Al3PAs2 (P3m1) / r2SCAN meta-GGA / hole effective mass (harmonic mean over directions) 0.304 m₀
Ca$_2$CdIBr$_5$ (Cm, No. 8) / rVV10 / hole effective mass (harmonic mean over directions) 0.757 m₀ / polycrystalline shear modulus in the Voigt-Reuss-Hill approximation 8.54 GPa / modulus of elasticity (Hill average) 22.15 GPa / maximum phonon frequency at Γ (simulation cell) 227.6 1/cm / alloy formation enthalpy from the C2/m parent compounds Ca$_2$CdI$_6$ and Ca$_2$CdBr$_6$ -6.507 meV/atom / ν$_H$ 0.296
Fr$_3$YF$_6$ (I4/m, No. 87) / r²SCAN+D3(BJ) (remark: doubtful) / hole effective mass (harmonic mean over directions) 4.299 m₀
MgCdO$_2$ (R3m, No. 160) / EV93 (remark: doubtful) / hole effective mass (harmonic mean over directions) 0.876 m₀
ordered PbS₀.₂₅Se₀.₂₅Te₀.₅ (R3m) / BLYP / hole effective mass (harmonic mean over directions) 0.192 m₀
NaSbW$_2$O$_8$ (I-4, No. 82) / DFT (PBEsol) / hole effective mass (harmonic mean over directions) 1.208 m₀
Na2SiP2 (Ibam) / DFT-LDA / hole effective mass (harmonic mean over directions) 1.138 m₀
MgSiPSb (Cc, No. 9) / r2SCAN meta-GGA (remark: doubtful) / hole effective mass (harmonic mean over directions) 0.289 m₀
half-Heusler YNiBi, external pressure of 8 GPa / DFT (PBEsol) (remark: doubtful: the gap is so narrow that the bands may be inverted) / hole effective mass (harmonic mean over directions) 0.228 m₀; vs measured: YNiBi (F-43m) at ambient pressure: hole mass = 0.4 m_e (powder, 300 K, density-of-states mass from Seebeck and Hall data)
MnAlSi (I4mm, No. 107) / HSE06 hybrid DFT (remark: doubtful) / hole effective mass (harmonic mean over directions) 1.092 m₀
Pt4S7Te (R3m) / r2SCAN meta-GGA (remark: doubtful) / hole effective mass (harmonic mean over directions) 1.231 m₀
Ca8SeSTe6 (Pmm2) / r²SCAN+D3(BJ) / hole effective mass (harmonic mean over directions) 0.404 m₀
Li$_2$GeSe$_2$Te (Imm2, No. 44) / DFT (PBEsol) / hole effective mass (harmonic mean over directions) 0.438 m₀ / polycrystalline shear modulus in the Voigt-Reuss-Hill approximation 7.88 GPa / modulus of elasticity (Hill average) 21.64 GPa / ν$_H$ 0.372 / v$_L$ (polycrystal) 3.077 km s⁻¹
Fr$_3$TeSe (P-6, No. 174) / rMGGAC / hole effective mass (harmonic mean over directions) 1.393 m₀
Sr$_2$Sn (Fm-3m, No. 225) / DFT (PBEsol) / hole effective mass (harmonic mean over directions) 0.445 m₀ / polycrystalline shear modulus in the Voigt-Reuss-Hill approximation 16.29 GPa / modulus of elasticity (Hill average) 40.69 GPa / C$_{11}$ 55.09 GPa / C$_{12}$ 12.91 GPa
TlGa$_3$Al$_2$N$_6$ (P3m1, No. 156) / r2SCAN meta-GGA / hole effective mass (harmonic mean over directions) 0.542 m₀